- K2CuCd2O2(CO3)2 (Cmce): DFT (r2SCAN) mean atomic volume 12.2 Å³/atom
- NaCa3TaN4 (sodium calcium tantalum nitride) (P-1): DFT (PBE) mean atomic volume 16.3 Å³/atom
- BaCaTm2O5 (barium calcium thulium oxide) (Cmcm): DFT (PBE) mean atomic volume 15.3 Å³/atom
- CsNbI4Cl2 (Cm): HSEsol mean atomic volume 43.7 Å³/atom
- Ca2CrSbO6 (P21/m): r²SCAN+U mean atomic volume 11.5 Å³/atom
- Sr11Re4O24 (I41/a): DFT (r2SCAN) mean atomic volume 14.1 Å³/atom
- BaTaS3 (P63/mmc): DFT (r2SCAN) mean atomic volume 23.7 Å³/atom [experiment: volume = 23.31 Å³/atom (diffraction)]
- CsCl-type TiCo, treated as non-magnetic: DFT (r2SCAN) mean atomic volume 12.8 Å³/atom
- LiTiIrPd intermetallic (F-43m): DFT (r2SCAN) mean atomic volume 13.8 Å³/atom
- HfCuGe2 (hafnium copper germanide) (P4/nmm): DFT (r2SCAN) mean atomic volume 16.1 Å³/atom
- SrGdCuTe3 (strontium gadolinium copper telluride) (Cmcm): DFT (r2SCAN) mean atomic volume 30.4 Å³/atom
- YHfTaO6 (yttrium hafnium tantalum oxide) (Cc): DFT (r2SCAN) mean atomic volume 12.3 Å³/atom
- Ta2Ni3Si Laves phase: DFT (r2SCAN) mean atomic volume 12.8 Å³/atom
- Cu4SiAs2P6 (P-1): hybrid DFT (HSE06) mean atomic volume 17.2 Å³/atom
- TlAuS (thallium gold sulfide) (Cmcm): r²SCAN+rVV10 mean atomic volume 26.0 Å³/atom
- La2Au2Sn (P4/mbm): DFT (PBE) mean atomic volume 27.1 Å³/atom